Within rSCAN, trigonal BrCs3F2 (#164) ((10-10)-plane biaxial strain: -4.5%) is found to have a calculated band gap of 4.9 eV.
triclinic NaSe (#2) (same cell size and shape as NaS) was studied in LDA, where its calculated band gap equals 0.7 eV.
tetragonal ordered Ge0.5Si0.5C (#115) was studied in PBEsol+D3(BJ), where its calculated band gap equals 1.4 eV.
Within PBEsol, trigonal CoCuIn3 (#156) is found to have a calculated band gap of 0.0 eV.
Within HSE06, cubic Nb (#229) ((001)-plane biaxial strain: -2%) is found to have a calculated band gap of 0.0 eV. Experiment gives unstrained Nb (Im-3m) a band gap of 0 eV (a metal, no gap).
Within HSE06, cubic Ba2NiO6Sb (#225) is found to have a calculated band gap of 0.0 eV.
Within HSE06, monoclinic CsNbRb2Se3Te (#8) (uniaxial [010] strain of +3%, laterally clamped) is found to have a calculated band gap of 2.6 eV.
Within LDA, tetragonal BaCaMg (#107) ((110)-plane biaxial strain: +2%) is found to have a calculated band gap of 0.0 eV.
Mg4LaAg (P4/mmm) (on the lattice of Mg4ScAg) was studied in PBEsol, where its calculated band gap equals 0.0 eV.
trigonal Ge2SbScSe5 (#156) was studied in r²SCAN, where its calculated band gap equals 0.0 eV.
rhombohedral ordered GaTe0.5Se0.5 (#160) (+3% biaxial strain parallel to (0001), zero out-of-plane strain) was studied in HSE03, where its calculated band gap equals 0.8 eV. Experiment gives GaTe0.5Se0.5 (alloy, monoclinic, C2/m) a band gap of 1.8 eV (nanostructure, photoluminescence).
Within mBJ, MgZn2Te3 (P3m1) is found to have a calculated band gap of 2.5 eV.